| compound | symmetry | experiment | method | calculated band gap [eV] |
|---|---|---|---|---|
| GaAlO3 | R3 | GaAlO3 (alloy, R-3c): band gap = 6.45 eV (film, XPS energy-loss onset) | HSE06@PBE | 5.31 |